Computed values

Ba₂HN₂ [C2/c], -1% (001) biaxial strain
functional: DFT-PBEsol
DOS near EF (about ±0.2 eV): 0.395 states/eV per atom
strain energy: 0.612 meV per atom
mean in-plane stress σ∥ (positive = tensile): -0.586 GPa

AgCaGaY [F-43m]
functional: M06-SX
DOS near EF (about ±0.2 eV): 0.359 states/eV per atom
average Fermi velocity: 7.722 10⁵ m/s

TaIr [I41/amd]
functional: DFT-HSE06
DOS near EF (about ±0.2 eV): 0.384 states/eV per atom
average Fermi velocity: 5.864 10⁵ m/s
polycrystalline shear modulus in the Voigt-Reuss-Hill approximation: 103.2 GPa
isotropic Young's modulus in the Voigt–Reuss–Hill (VRH) scheme: 277.9 GPa
C11: 413.3 GPa
C12: 312.6 GPa

tetragonal diplatinum silicide, -2.4% (100) biaxial strain
functional: BLYP
DOS near EF (about ±0.2 eV): 0.279 states/eV per atom
average Fermi velocity: 9.789 10⁵ m/s
strain energy: 9.711 meV per atom
mean in-plane stress σ∥ (positive = tensile): -3.790 GPa

AgCl₆Cu [P312]
functional: mTASK
DOS near EF (about ±0.2 eV): 0.693 states/eV per atom

Cu₂InSn₄ [R-3m]
functional: DFT-r2SCAN
DOS near EF (about ±0.2 eV): 0.350 states/eV per atom

Ag₂CuMo₂ [I4mm], at a pressure of 8 GPa
functional: DFT-HSE06
DOS near EF (about ±0.2 eV): 0.517 states/eV per atom

PrRuSi [P4/nmm], in the unit cell of PrCoSi
functional: DFT-PBEsol
DOS near EF (about ±0.2 eV): 2.162 states/eV per atom
spin polarisation in the vicinity of the Fermi level: 55.19 %
largest on-site spin moment: 1.876 Bohr magnetons
observed: unstrained PrRuSi (P4/nmm): ordered moment = 2.67 μB (for Pr, neutron diffraction)

C₄Ti₄V [I4/m]
functional: DFT-HSE06
DOS near EF (about ±0.2 eV): 0.351 states/eV per atom

Al₂PtTi [P4/mmm], in the unit cell of TiCuAl₂
functional: r2SCAN+SOC
DOS near EF (about ±0.2 eV): 0.468 states/eV per atom

AgSiSr [P6₃/mmc], in the unit cell of SrCuSi
functional: r2SCAN+SOC
remark: doubtful: the average over energy may be far from the value at the Fermi level itself, and can even change the other way
DOS near EF (about ±0.2 eV): 0.454 states/eV per atom

CdCoMnNi [F-43m]
functional: DFT-r2SCAN
DOS near EF (about ±0.2 eV): 0.754 states/eV per atom
average Fermi velocity: 3.787 10⁵ m/s
spin polarisation in the vicinity of the Fermi level: -51.28 %
largest on-site spin moment: 3.732 Bohr magnetons

SSb₂Y₃ [P-3m1]
functional: DFT-HSE06
DOS near EF (about ±0.2 eV): 0.257 states/eV per atom

COV₂ [I4₁/amd]
functional: SG4
DOS near EF (about ±0.2 eV): 0.827 states/eV per atom

AlLi₈ [I4/mmm]
functional: DFT-r2SCAN
remark: doubtful
DOS near EF (about ±0.2 eV): 0.376 states/eV per atom

Ni₂Si₂Zr [I4/mmm], [001] axis strained uniaxially by +0.75%
functional: DFT-PBEsol
DOS near EF (about ±0.2 eV): 0.612 states/eV per atom
Drude plasma energy ħω_p averaged over directions: 5.166 eV
unscreened plasma energy in the basal plane: 4.517 eV
Drude plasma energy ħω_p along the c axis: 6.266 eV
orientationally averaged ρλ figure of merit: 9.697 10⁻¹⁶ Ω m²
basal-plane resistivity scaling figure of merit (ρ0λ): 11.65 10⁻¹⁶ Ω m²